Computed values

Calculations on gray Se with GGA-PBEsol (remark: doubtful: it relaxed to a cell whose proportions differ from the given one's by over 8%) yield a shear modulus (Hill average) of 19.66 GPa, a Young's modulus (Hill average) of 48.14 GPa, an elastic constant C11 of 36.91 GPa, an elastic constant C12 of 10.41 GPa and an elastic constant C13 of 29.11 GPa. Experiment gives it a shear modulus of 6.46 GPa (gray), a Young's modulus of 24 GPa, a C11 of 18.7 GPa (hexagonal, single crystal, 300 K), a C12 of 6.6 GPa (at room temperature, on a single crystal) and a C13 of 25.2 GPa (trigonal, single crystal, 298 K). With SCAN, we obtain for rhombohedral NbKO3 (+1% (0001) biaxial strain) a volume of 13.2 Å³/atom. In the lab, unstrained NbKO3 (P4mm) shows a volume of 12.98 Å³/atom (diffraction). With PBE+D3(BJ), we obtain for Al2PAs (space group #31) a calculated band gap of 1.43 eV. With r2SCAN meta-GGA, we obtain for ZnCd3Se4 (space group #6) (under uniaxial strain of +2.4% in the [100] direction, other dimensions fixed) a hole mass (harmonic mean over directions) of 0.284 m_e, an energy relative to the unstrained cell of 3.967 meV/atom and a uniaxial stress, positive in tension of 2.143 GPa. Calculations on Ba2NaTlI6 (space group #123) with GGA-PBEsol yield a lowest optical phonon at the zone centre (negative if imaginary) of -73.55 cm⁻¹. Calculations on Mn2Fe (space group #164) with GGA-PBE (remark: doubtful) yield an elastic Debye temperature of 603.5 K. Calculations on AlGaCu2O4 (space group #164) (-0.5% strain applied along the [11-20] axis) with GGA-PBEsol yield a volume of 10.4 Å³/atom. Calculations on alpha-Ti (+3% strain applied along the [11-20] axis) with MEAM (force field) yield an energy relative to the unstrained cell of 5.499 meV/atom and a uniaxial stress, positive in tension of 3.309 GPa. Calculations on MgReSbBi (space group #139) with GGA-PBEsol yield a volume of 22.2 Å³/atom. Calculations on SnNa4O4 (space group #2) (-1% strain applied along the [001] axis) with PBE0@PBE yield a calculated band gap of 4.40 eV. With r2SCAN meta-GGA, we obtain for NaFeO2 (space group C2/m) (+1% uniaxial strain along [001]) a largest spin moment on one atom of 4.072 μB. When unstrained NaFeO2 (β, Pna21) is measured, the ordered moment is 4.2 μB (for Fe, 290 K). Calculations on Rb4PtNiH4 (space group P4/mmm) with GGA-PBEsol yield a volume of 21.9 Å³/atom. Calculations on Sn4S2SeTe (space group #12) (+0.5% (100) biaxial strain) with optB88-vdW yield a volume of 27.6 Å³/atom. Calculations on Bi3Ca (space group #221) with rSCAN (remark: doubtful: it includes the strain energy of another functional's geometry) yield an energy of formation of -0.38 eV/atom. Calculations on Ga3P2Sb (space group P2/m) (on the lattice of Ga3As2Sb) with LDA (VWN) yield a density of states within about 0.4 eV of the Fermi level of 0.511 states/eV per atom. With GGA-PBEsol, we obtain for SnTi2PbS6 (space group #123) a density of states within about 0.2 eV of the Fermi level of 0.307 states/eV per atom. With PBE0@PBE, we obtain for AlGaN2 (space group #156) (applied [11-20]–[1-100] shear of +2.25%) a calculated band gap of 4.98 eV. Calculations on Nb5C2N3 (space group #166) with SevenNet-l3i5 (machine-learned potential) yield an elastic constant C44 of 130.6 GPa, a Poisson's ratio (Hill average) of 0.324, a longitudinal speed of sound in a polycrystal of 7.291 km/s, a transverse speed of sound in a polycrystal of 3.722 km/s and an elastic Debye temperature of 554.5 K. Calculations on Sc2GeSiO7 (space group #8) with MACE-MPA-0 (machine-learned potential) yield a volume of 12.3 Å³/atom. With GGA-PBEsol, we obtain for PdRuFe2 (space group #47) a net moment of 1.07 μB/atom. With GGA-PBEsol, we obtain for Ta7ZrC8 (space group #10) (P = 5 GPa) a calculated band gap of 0.00 eV. Calculations on Ni2Co4FeMn (space group #156) (-1% (0001) biaxial strain) with GGA-PBEsol yield a lattice constant a of 2.429 Å, a lattice constant c of 16.04 Å, a density of 9.402 g/cm³, a mean distance to the nearest neighbour of 2.410 Å, a shortest distance from Mn to its first shell of neighbours of 2.370 Å and a longest distance from Mn to its first shell of neighbours of 2.452 Å. With GGA-PBE, we obtain for Ge2HfN4 (space group #6) a calculated band gap of 1.60 eV. Calculations on SnGe2Si3N8 (space group #12) (+2.4% strain applied along the [100] axis) with GGA-PBEsol yield a lattice constant a of 10.19 Å, a lattice constant b of 5.696 Å, a lattice constant c of 5.788 Å, a density of 5.582 g/cm³, a mean distance to the nearest neighbour of 1.865 Å and a shortest distance from Si to its first shell of neighbours of 1.797 Å. Calculations on In2Ga2Sr (space group #44) (-1.6% (010) biaxial strain) with SevenNet-l3i5 (machine-learned potential) yield a volume of 25.7 Å³/atom. With GGA-PBEsol, we obtain for LiIrAl2 (space group Fm-3m) a volume of 13.5 Å³/atom. In the lab, it shows a volume of 13.54 Å³/atom (diffraction). With GFN1-xTB (tight binding), we obtain for fluorite-type CoSi2 (space group Fm-3m) a volume of 13.7 Å³/atom. In experiments on CoSi2 (Fm-3m), the volume is 12.87 Å³/atom (diffraction). Calculations on Al4GaIn2P7 (space group #44) with PET-OMAD-S (machine-learned potential) yield an energy of formation of -0.43 eV/atom. Calculations on Rh3Ru2V3 (space group #55) with GGA-PBE yield a largest spin moment on one atom of 0.000 μB. Calculations on C54 TiSi2 (-1.6% (010) biaxial strain) with GGA-PBEsol yield a density of states at the Fermi level of 0.374 states/eV per atom and a mean in-plane stress, positive in tension of -8.198 GPa. Calculations on Ti2PbSrO6 (space group #25) (lattice fixed to that of SrPbZr2O6) with PBEsol+U yield a calculated smallest direct gap of 2.386 eV. With GGA-PBEsol, we obtain for Ga2SbAs (space group P3m1) (P3m1 order with 12% unlike pairs) a volume of 25.6 Å³/atom.